DFT results

DFT-r2SCAN run on platinum mercury phosphide (Pt₅HgP) (P4/mmm) finished: bulk modulus B = 218 GPa
DFT-HSE06 run on La17YSc6O36 (P1) finished: theoretical energy band gap = 5.6 eV
DFT-r2SCAN run on HfTiN (P4/nmm) finished: volumetric mass density = 9.75 g/cc, E_hull (compound itself excluded from the hull) = 76 meV per atom, E_coh per atom = 6.62 eV/atom, density of states at the Fermi level = 0.50 per eV per atom
HSE06, as a correction to r2SCAN+rVV10 run on wolframite-type scandium niobate(010) surface finished: E_vac − E_VBM (HSE06) = 8.09 eV, hybrid-functional (HSE06) electron affinity at the most stable facet = 2.95 eV
DFT-r2SCAN run on YFe2Al (Pmma) finished: enthalpy of formation = -0.2 eV/atom
the study of adsorption in HSE06+D4 (starting from r2SCAN+rVV10's structures) run on sulvanite Cu₃NbTe₄(100) surface finished: E_ads(O) from HSE06+D4 = 1.43 eV, E_ads(S) from HSE06+D4 = 0.36 eV, E_ads(O) − E_ads(S) (HSE06+D4) = 1.064 eV
DFT-HSE06 run on Sc₂Se₂Te (Immm) finished: theoretical energy band gap = 1.4 eV
r2SCAN+rVV10 run on GeSe (germanium selenide) (Cmcm) finished: volume = 26 Å^3/atom; vs measured: GeSe (Pnma): volume = 22.91 Å³/atom (diffraction)